Computed values

| Formula | Space group | expt. | Theory | Result |
|---|---|---|---|---|
| zircon LuVO₄ | - | thermal conductivity = 8 W/(m K) (single crystal, along c, undoped, approximate literature average) | Boltzmann equation in r²SCAN | ratio of coherence conductivity κ_c to total lattice thermal conductivity κ_L at 300 K (BTE with the r2SCAN functional) 4.99 %; r2SCAN Boltzmann-transport lattice thermal conductivity anisotropy (highest/lowest direction) at 300 K 1.21; lowest principal lattice thermal conductivity at 300 K from the phonon Boltzmann equation with r2SCAN force constants 6.44 W/(m K); mean ratio of phonon line width to phonon frequency at 300 K (DFT-BTE, r2SCAN) 2.30 %; isotropic average of the lattice thermal conductivity at 300 K at the r2SCAN level 6.88 W/(m K) |
| ZnIn₂GeN₄ | I4̄2m, #121 | - | Boltzmann equation in r²SCAN+rVV10 | ratio of coherence conductivity κ_c to total lattice thermal conductivity κ_L at 300 K (BTE with the r2SCAN functional) 0.39 %; r2SCAN Boltzmann-transport lattice thermal conductivity anisotropy (highest/lowest direction) at 300 K 1.04; lowest principal lattice thermal conductivity at 300 K from the phonon Boltzmann equation with r2SCAN force constants 40.23 W/(m K); mean ratio of phonon line width to phonon frequency at 300 K (DFT-BTE, r2SCAN) 0.71 %; r2SCAN BTE lattice thermal conductivity at 300 K, averaged over x, y and z 41.36 W/(m K) |
| CuMg₂InSe₄ | Cm, #8 | - | Boltzmann equation in r²SCAN+rVV10 | ratio of coherence conductivity κ_c to total lattice thermal conductivity κ_L at 300 K (BTE with the r2SCAN functional) 2.35 %; r2SCAN Boltzmann-transport lattice thermal conductivity anisotropy (highest/lowest direction) at 300 K 1.31; lowest principal lattice thermal conductivity at 300 K from the phonon Boltzmann equation with r2SCAN force constants 3.51 W/(m K); mean phonon Γ/ω (r2SCAN+vdW, 300 K) 2.3 %; r2SCAN BTE lattice thermal conductivity at 300 K, averaged over x, y and z 4.06 W/(m K) |
| AlSb | F4̄3m, #216 | thermal conductivity = 60 W/(m K) (sphalerite, 300 K) | Boltzmann equation in r²SCAN | ratio of coherence conductivity κ_c to total lattice thermal conductivity κ_L at 300 K (BTE with the r2SCAN functional) 0.41 %; r2SCAN Boltzmann-transport lattice thermal conductivity anisotropy (highest/lowest direction) at 300 K 1.00; lowest principal lattice thermal conductivity at 300 K from the phonon Boltzmann equation with r2SCAN force constants 61.38 W/(m K); mean ratio of phonon line width to phonon frequency at 300 K (DFT-BTE, r2SCAN) 0.17 %; isotropic average of the lattice thermal conductivity at 300 K at the r2SCAN level 61.38 W/(m K) |
| Li4GeO4 | Cmcm | - | Boltzmann equation in r²SCAN | ratio of coherence conductivity κ_c to total lattice thermal conductivity κ_L at 300 K (BTE with the r2SCAN functional) 5.98 %; r2SCAN Boltzmann-transport lattice thermal conductivity anisotropy (highest/lowest direction) at 300 K 1.39; lowest principal lattice thermal conductivity at 300 K from the phonon Boltzmann equation with r2SCAN force constants 8.91 W/(m K); mean ratio of phonon line width to phonon frequency at 300 K (DFT-BTE, r2SCAN) 2.01 %; isotropic average of the lattice thermal conductivity at 300 K at the r2SCAN level 10.42 W/(m K) |
| chalcopyrite MgSnP₂ | - | - | Boltzmann equation in r²SCAN+rVV10 | ratio of coherence conductivity κ_c to total lattice thermal conductivity κ_L at 300 K (BTE with the r2SCAN functional) 0.71 %; r2SCAN Boltzmann-transport lattice thermal conductivity anisotropy (highest/lowest direction) at 300 K 1.14; lowest principal lattice thermal conductivity at 300 K from the phonon Boltzmann equation with r2SCAN force constants 17.92 W/(m K); mean ratio of phonon line width to phonon frequency at 300 K (DFT-BTE, r2SCAN) 0.75 %; r2SCAN BTE lattice thermal conductivity at 300 K, averaged over x, y and z 18.73 W/(m K) |
| LiBa₃Ti₅Ta₃O₂₁ | Cmc2₁, #36 | - | Boltzmann equation in r²SCAN | ratio of coherence conductivity κ_c to total lattice thermal conductivity κ_L at 300 K (BTE with the r2SCAN functional) 43.80 %; mean ratio of phonon line width to phonon frequency at 300 K (DFT-BTE, r2SCAN) 4.10 % |
| 2H-SnS2 | P-3m1 | SnS2 (P-3m1): thermal conductivity = 3.45 W/(m K) (nanostructure, 16 nm, in the basal plane, 295 K, microfabricated thermoelectric measurement platform) | Boltzmann equation in r²SCAN+rVV10 | ratio of coherence conductivity κ_c to total lattice thermal conductivity κ_L at 300 K (BTE with the r2SCAN functional) 0.75 %; r2SCAN Boltzmann-transport lattice thermal conductivity anisotropy (highest/lowest direction) at 300 K 7.02; lowest principal lattice thermal conductivity at 300 K from the phonon Boltzmann equation with r2SCAN force constants 2.30 W/(m K); mean ratio of phonon line width to phonon frequency at 300 K (DFT-BTE, r2SCAN) 1.90 %; r2SCAN BTE lattice thermal conductivity at 300 K, averaged over x, y and z 11.51 W/(m K) |
| Zn₂InPN₄ | Pmn2₁, #31 | - | Boltzmann equation in r²SCAN | ratio of coherence conductivity κ_c to total lattice thermal conductivity κ_L at 300 K (BTE with the r2SCAN functional) 0.53 %; r2SCAN Boltzmann-transport lattice thermal conductivity anisotropy (highest/lowest direction) at 300 K 1.33; lowest principal lattice thermal conductivity at 300 K from the phonon Boltzmann equation with r2SCAN force constants 23.62 W/(m K); mean ratio of phonon line width to phonon frequency at 300 K (DFT-BTE, r2SCAN) 0.91 %; r2SCAN BTE lattice thermal conductivity at 300 K, averaged over x, y and z 28.81 W/(m K) |
| Cu₂ZnSiTe₃S | Cm, #8 | - | Boltzmann equation in r²SCAN+rVV10 | ratio of coherence conductivity κ_c to total lattice thermal conductivity κ_L at 300 K (BTE with the r2SCAN functional) 1.07 %; lattice thermal conductivity anisotropy κ_max/κ_min at 300 K (dispersion-corrected r2SCAN) 1.16; lowest directional κ_L at 300 K (r2SCAN+vdW) 5.86 W/(m K); mean phonon Γ/ω (r2SCAN+vdW, 300 K) 1.6 %; r2SCAN BTE lattice thermal conductivity at 300 K, averaged over x, y and z 6.42 W/(m K) |
| Cu2ZnSiSeS3 | Cm | - | Boltzmann equation in r²SCAN | ratio of coherence conductivity κ_c to total lattice thermal conductivity κ_L at 300 K (BTE with the r2SCAN functional) 1.70 %; r2SCAN Boltzmann-transport lattice thermal conductivity anisotropy (highest/lowest direction) at 300 K 1.15; lattice thermal conductivity along the least conductive direction at 300 K (r2SCAN) 6.47 W/(m K); mean ratio of phonon line width to phonon frequency at 300 K (DFT-BTE, r2SCAN) 2.49 %; r2SCAN BTE lattice thermal conductivity at 300 K, averaged over x, y and z 6.82 W/(m K) |
| BaB2Se6 | Cmce | - | Boltzmann equation in r²SCAN | ratio of coherence conductivity κ_c to total lattice thermal conductivity κ_L at 300 K (BTE with the r2SCAN functional) 29.00 %; r2SCAN Boltzmann-transport lattice thermal conductivity anisotropy (highest/lowest direction) at 300 K 4.25; lowest principal lattice thermal conductivity at 300 K from the phonon Boltzmann equation with r2SCAN force constants 0.16 W/(m K); mean ratio of phonon line width to phonon frequency at 300 K (DFT-BTE, r2SCAN) 6.80 %; isotropic average of the lattice thermal conductivity at 300 K at the r2SCAN level 0.48 W/(m K) |
| CaFeO₂ | P4̄2₁m, #113 | - | Boltzmann equation in r²SCAN | ratio of coherence conductivity κ_c to total lattice thermal conductivity κ_L at 300 K (BTE with the r2SCAN functional) 7.30 %; mean ratio of phonon line width to phonon frequency at 300 K (DFT-BTE, r2SCAN) 3.05 % |
| Cu₂Ga₂SeS₃ | C2, #5 | - | Boltzmann equation in r²SCAN | ratio of coherence conductivity κ_c to total lattice thermal conductivity κ_L at 300 K (BTE with the r2SCAN functional) 1.41 %; r2SCAN Boltzmann-transport lattice thermal conductivity anisotropy (highest/lowest direction) at 300 K 1.18; lowest principal lattice thermal conductivity at 300 K from the phonon Boltzmann equation with r2SCAN force constants 8.33 W/(m K); mean ratio of phonon line width to phonon frequency at 300 K (DFT-BTE, r2SCAN) 2.53 %; isotropic average of the lattice thermal conductivity at 300 K at the r2SCAN level 9.1 W/(m K) |
| CaGa₂N₂ | R3̄m, #166 | - | Boltzmann equation in r²SCAN | ratio of coherence conductivity κ_c to total lattice thermal conductivity κ_L at 300 K (BTE with the r2SCAN functional) 0.73 %; r2SCAN Boltzmann-transport lattice thermal conductivity anisotropy (highest/lowest direction) at 300 K 1.13; lowest principal lattice thermal conductivity at 300 K from the phonon Boltzmann equation with r2SCAN force constants 20.64 W/(m K); mean ratio of phonon line width to phonon frequency at 300 K (DFT-BTE, r2SCAN) 1.22 %; r2SCAN BTE lattice thermal conductivity at 300 K, averaged over x, y and z 22.48 W/(m K) |
| ThRu₂P₂ | Pnma, #62 | - | Boltzmann equation in r²SCAN | ratio of coherence conductivity κ_c to total lattice thermal conductivity κ_L at 300 K (BTE with the r2SCAN functional) 1.73 %; r2SCAN Boltzmann-transport lattice thermal conductivity anisotropy (highest/lowest direction) at 300 K 1.50; lowest principal lattice thermal conductivity at 300 K from the phonon Boltzmann equation with r2SCAN force constants 7.30 W/(m K); mean ratio of phonon line width to phonon frequency at 300 K (DFT-BTE, r2SCAN) 0.86 %; isotropic average of the lattice thermal conductivity at 300 K at the r2SCAN level 8.86 W/(m K) |